Computed values

formula; space group; functional; formation energy from the elements [eV atom⁻¹]; lab value
Cu2ZnGeTeS3; P1; r²SCAN; -0.4; -
LiN3; C2/m; r²SCAN+rVV10; -0.2; formation enthalpy 10.8 kJ/mol (298 K)
zinc blende CdS; F-43m; optB86b-vdW; -0.6; formation enthalpy -147.6 kJ/mol (powder, 298 K, oxide melt drop solution calorimetry)
ZrNiPb; F-43m; r²SCAN+rVV10; -0.5; -
HoO(NO3); Aem2; optB86b-vdW; -1.8; -
Cu2CoB2O6; P21/c; r²SCAN+U; -1.7; -
TaMo2O6; P42nm; r²SCAN+U+rVV10; -2.5; -
Sb2Se2S; Pnma; r²SCAN+rVV10; -0.3; -
LaIn3S6; P21/m; r²SCAN; -1.2; -
cubic CaAuBi; -; r²SCAN+rVV10; -0.8; -
Sm3TmO6; R-3; r²SCAN+rVV10; -3.9; -
BaBAsO5; P3121; r²SCAN+rVV10; -2.4; -
Y4PbS2; Cmcm; r²SCAN+rVV10; -1.6; -
Co3Al2B2; Cmmm; r²SCAN; -0.3; -
Ca3Al3SbSi2O14; P321; r²SCAN; -3.1; -
Y2Cu2Sn; P4/mbm; r²SCAN; -0.5; -